Relaxed structures from a DFT study of 2H-MoS2 (P63/mmc) with Cl on 1% of the S sites (3.7×10²⁰ cm⁻³); bulk layered crystal, periodic array of neutral dopants, at the undoped r2SCAN+rVV10 lattice

They can include metastable forms, forms that only their symmetry keeps from distorting, and reference structures, such as a clean host or a free molecule. Many lattices were held, and may come from another functional.

A doped cell (1 Cl, 50 Mo and 99 S atoms, net moment 1 μB), relaxed in r2SCAN+rVV10 on the undoped crystal's lattice:
150
Lattice="0 0 -12.4361 7.933 -13.7404 0 -7.933 -13.7404 0" pbc="T T T"
S 0 -23.816 -10.891
S -1.587 -21.067 -10.888
S 1.587 -21.067 -10.888
S -3.173 -18.32 -10.885
S -0.001 -18.32 -10.886
S 3.173 -18.32 -10.886
S -4.758 -15.573 -10.885
S -1.587 -15.572 -10.884
S 1.585 -15.572 -10.886
S 4.759 -15.574 -10.888
S -6.346 -12.825 -10.889
S -3.172 -12.826 -10.885
S -0.001 -12.825 -10.885
S 3.171 -12.825 -10.888
S 6.346 -12.825 -10.891
S -4.759 -10.076 -10.887
S -1.587 -10.076 -10.885
S 1.585 -10.076 -10.886
S 4.758 -10.075 -10.89
S -3.173 -7.328 -10.885
S 0 -7.328 -10.885
S 3.172 -7.327 -10.886
S -1.587 -4.581 -10.885
S 1.587 -4.58 -10.885
S 0 -1.834 -10.887
Mo -0.001 -25.648 -9.333
Mo -1.587 -22.9 -9.332
Mo 1.587 -22.9 -9.332
Mo -3.174 -20.152 -9.328
Mo 0 -20.152 -9.329
Mo 3.173 -20.152 -9.328
Mo -4.76 -17.404 -9.326
Mo -1.587 -17.404 -9.326
Mo 1.586 -17.404 -9.328
Mo 4.759 -17.405 -9.328
Mo -6.347 -14.657 -9.329
Mo -3.173 -14.657 -9.326
Mo 0 -14.656 -9.326
Mo 3.173 -14.657 -9.329
Mo 6.346 -14.657 -9.332
Mo -4.76 -11.908 -9.329
Mo -1.587 -11.908 -9.326
Mo 1.586 -11.908 -9.328
Mo 4.759 -11.908 -9.332
Mo -3.173 -9.16 -9.327
Mo 0 -9.16 -9.327
Mo 3.173 -9.16 -9.329
Mo -1.587 -6.412 -9.327
Mo 1.586 -6.412 -9.327
Mo 0 -3.664 -9.327
S 0 -23.814 -7.777
S -1.587 -21.069 -7.772
S 1.586 -21.069 -7.771
S -3.173 -18.321 -7.769
S 0 -18.321 -7.77
S 3.173 -18.32 -7.77
S -4.761 -15.572 -7.768
S -1.587 -15.572 -7.767
S 1.587 -15.572 -7.77
S 4.76 -15.572 -7.771
S -6.347 -12.824 -7.774
S -3.174 -12.824 -7.768
S 0 -12.824 -7.769
S 3.174 -12.824 -7.772
S 6.344 -12.826 -7.777
S -4.761 -10.077 -7.77
S -1.587 -10.076 -7.768
S 1.587 -10.076 -7.77
S 4.761 -10.077 -7.773
S -3.174 -7.328 -7.769
S 0 -7.328 -7.768
S 3.173 -7.329 -7.77
S -1.587 -4.58 -7.769
S 1.586 -4.58 -7.768
S 0 -1.83 -7.77
Cl -0.108 -25.586 -4.86
S -1.602 -22.878 -4.678
S 1.598 -22.89 -4.674
S -3.179 -20.147 -4.666
S -0.003 -20.145 -4.672
S 3.177 -20.149 -4.669
S -4.759 -17.404 -4.661
S -1.589 -17.402 -4.664
S 1.585 -17.404 -4.667
S 4.759 -17.409 -4.669
S -3.175 -14.656 -4.651
S -0.003 -14.656 -4.664
S 3.165 -14.658 -4.672
S 6.343 -14.672 -4.674
S -1.587 -11.909 -4.661
S 1.579 -11.906 -4.666
S 4.733 -11.906 -4.678
S -3.173 -9.163 -4.663
S 0 -9.161 -4.663
S 3.173 -9.16 -4.665
S -1.584 -6.414 -4.668
S 1.587 -6.412 -4.663
S 0.003 -3.663 -4.663
S -6.338 -14.646 -4.646
S -4.765 -11.921 -4.646
Mo -0.009 -23.795 -3.139
Mo -1.59 -21.064 -3.113
Mo 1.584 -21.065 -3.117
Mo -3.173 -18.322 -3.104
Mo -0.001 -18.32 -3.109
Mo 3.172 -18.32 -3.109
Mo -4.758 -15.583 -3.093
Mo -1.585 -15.574 -3.102
Mo 1.585 -15.572 -3.109
Mo 4.756 -15.572 -3.117
Mo -3.163 -12.821 -3.093
Mo 0.001 -12.824 -3.104
Mo 3.167 -12.824 -3.113
Mo 6.323 -12.828 -3.139
Mo -4.763 -10.076 -3.107
Mo -1.585 -10.077 -3.104
Mo 1.588 -10.077 -3.106
Mo 4.765 -10.079 -3.113
Mo -3.171 -7.328 -3.109
Mo 0.001 -7.329 -3.106
Mo 3.174 -7.329 -3.106
Mo -1.586 -4.582 -3.109
Mo 1.588 -4.581 -3.104
Mo -0.002 -1.83 -3.107
Mo -6.288 -12.858 -3.029
S 0.002 -25.65 -1.603
S -1.571 -22.903 -1.559
S 1.569 -22.901 -1.564
S 0 -20.153 -1.553
S 3.17 -20.154 -1.553
S 1.587 -17.405 -1.551
S 4.76 -17.401 -1.553
S 3.174 -14.657 -1.553
S 6.338 -14.641 -1.564
S 4.769 -11.921 -1.559
S 3.18 -9.164 -1.55
S -3.172 -20.155 -1.548
S -4.757 -17.415 -1.54
S -1.584 -17.407 -1.547
S -6.339 -14.687 -1.516
S -3.167 -14.66 -1.54
S 0.003 -14.657 -1.547
S -4.729 -11.899 -1.516
S -1.576 -11.906 -1.54
S 1.589 -11.909 -1.548
S -3.176 -9.157 -1.549
S 0.002 -9.159 -1.547
S -1.587 -6.412 -1.55
S 1.587 -6.414 -1.547
S -0.004 -3.664 -1.549

A doped cell (1 Cl, 50 Mo and 99 S atoms, net moment 0.9 μB), relaxed in r2SCAN+rVV10 on the undoped crystal's lattice:
150
Lattice="0 0 -12.4361 7.933 -13.7404 0 -7.933 -13.7404 0" pbc="T T T"
S 0 -23.816 -10.889
S -1.587 -21.068 -10.886
S 1.587 -21.068 -10.886
S -3.173 -18.321 -10.885
S 0 -18.32 -10.885
S 3.173 -18.321 -10.885
S -4.759 -15.573 -10.886
S -1.586 -15.573 -10.885
S 1.586 -15.573 -10.885
S 4.759 -15.573 -10.886
S -6.346 -12.824 -10.889
S -3.172 -12.825 -10.886
S 0 -12.824 -10.885
S 3.172 -12.825 -10.886
S 6.346 -12.824 -10.889
S -4.759 -10.076 -10.887
S -1.586 -10.076 -10.885
S 1.586 -10.076 -10.885
S 4.759 -10.076 -10.887
S -3.173 -7.328 -10.885
S 0 -7.328 -10.884
S 3.173 -7.328 -10.885
S -1.587 -4.581 -10.885
S 1.587 -4.581 -10.885
S 0 -1.833 -10.887
Mo 0 -25.649 -9.331
Mo -1.587 -22.901 -9.33
Mo 1.587 -22.901 -9.33
Mo -3.174 -20.153 -9.327
Mo 0 -20.152 -9.327
Mo 3.174 -20.153 -9.327
Mo -4.76 -17.405 -9.327
Mo -1.586 -17.404 -9.326
Mo 1.586 -17.404 -9.326
Mo 4.76 -17.405 -9.327
Mo -6.347 -14.656 -9.33
Mo -3.173 -14.656 -9.327
Mo 0 -14.657 -9.326
Mo 3.173 -14.656 -9.327
Mo 6.347 -14.656 -9.33
Mo -4.76 -11.908 -9.33
Mo -1.587 -11.908 -9.327
Mo 1.587 -11.908 -9.327
Mo 4.76 -11.908 -9.33
Mo -3.173 -9.16 -9.327
Mo 0 -9.16 -9.326
Mo 3.173 -9.16 -9.327
Mo -1.587 -6.412 -9.326
Mo 1.587 -6.412 -9.326
Mo 0 -3.664 -9.327
S 0 -23.816 -7.773
S -1.587 -21.069 -7.769
S 1.587 -21.069 -7.769
S -3.173 -18.321 -7.768
S 0 -18.321 -7.768
S 3.173 -18.321 -7.768
S -4.761 -15.572 -7.769
S -1.587 -15.572 -7.768
S 1.587 -15.572 -7.768
S 4.761 -15.572 -7.769
S -6.346 -12.825 -7.773
S -3.174 -12.824 -7.769
S 0 -12.824 -7.768
S 3.174 -12.824 -7.769
S 6.346 -12.825 -7.773
S -4.761 -10.077 -7.77
S -1.587 -10.076 -7.768
S 1.587 -10.076 -7.768
S 4.761 -10.077 -7.77
S -3.173 -7.328 -7.768
S 0 -7.328 -7.767
S 3.173 -7.328 -7.768
S -1.587 -4.58 -7.768
S 1.587 -4.58 -7.768
S 0 -1.831 -7.77
Cl 0 -25.649 -4.799
S -1.593 -22.886 -4.672
S 1.593 -22.886 -4.672
S -3.178 -20.149 -4.665
S 0 -20.146 -4.668
S 3.178 -20.149 -4.665
S -4.759 -17.41 -4.665
S -1.586 -17.404 -4.665
S 1.586 -17.404 -4.665
S 4.759 -17.41 -4.665
S -6.337 -14.669 -4.672
S -3.167 -14.66 -4.668
S 0 -14.657 -4.665
S 3.167 -14.66 -4.668
S 6.337 -14.669 -4.672
S -4.744 -11.91 -4.672
S -1.581 -11.906 -4.665
S 1.581 -11.906 -4.665
S 4.744 -11.91 -4.672
S -3.174 -9.161 -4.662
S 0 -9.159 -4.662
S 3.174 -9.161 -4.662
S -1.586 -6.413 -4.662
S 1.586 -6.413 -4.662
S 0 -3.663 -4.662
Mo 0 -23.775 -3.113
Mo -1.588 -21.064 -3.112
Mo 1.588 -21.064 -3.112
Mo -3.172 -18.32 -3.105
Mo 0 -18.318 -3.106
Mo 3.172 -18.32 -3.105
Mo -4.757 -15.576 -3.112
Mo -1.585 -15.573 -3.106
Mo 1.585 -15.573 -3.106
Mo 4.757 -15.576 -3.112
Mo -6.31 -12.845 -3.113
Mo -3.169 -12.825 -3.112
Mo 0 -12.826 -3.105
Mo 3.169 -12.825 -3.112
Mo 6.31 -12.845 -3.113
Mo -4.766 -10.08 -3.11
Mo -1.586 -10.075 -3.104
Mo 1.586 -10.075 -3.104
Mo 4.766 -10.08 -3.11
Mo -3.172 -7.328 -3.104
Mo 0 -7.328 -3.103
Mo 3.172 -7.328 -3.104
Mo -1.586 -4.581 -3.104
Mo 1.586 -4.581 -3.104
Mo 0 -1.824 -3.11
S 0 -25.649 -1.602
S -1.579 -22.895 -1.55
S 1.579 -22.895 -1.55
S 0 -20.151 -1.55
S -6.338 -14.653 -1.55
S -3.172 -14.657 -1.55
S 3.172 -14.657 -1.55
S 6.338 -14.653 -1.55
S -4.759 -11.918 -1.55
S 4.759 -11.918 -1.55
S -3.172 -20.152 -1.547
S 3.172 -20.152 -1.547
S -4.759 -17.403 -1.547
S -1.585 -17.404 -1.547
S 1.585 -17.404 -1.547
S 4.759 -17.403 -1.547
S 0 -14.658 -1.547
S -1.587 -11.91 -1.547
S 1.587 -11.91 -1.547
S -3.179 -9.163 -1.549
S 0 -9.161 -1.545
S 3.179 -9.163 -1.549
S -1.587 -6.412 -1.545
S 1.587 -6.412 -1.545
S 0 -3.658 -1.549
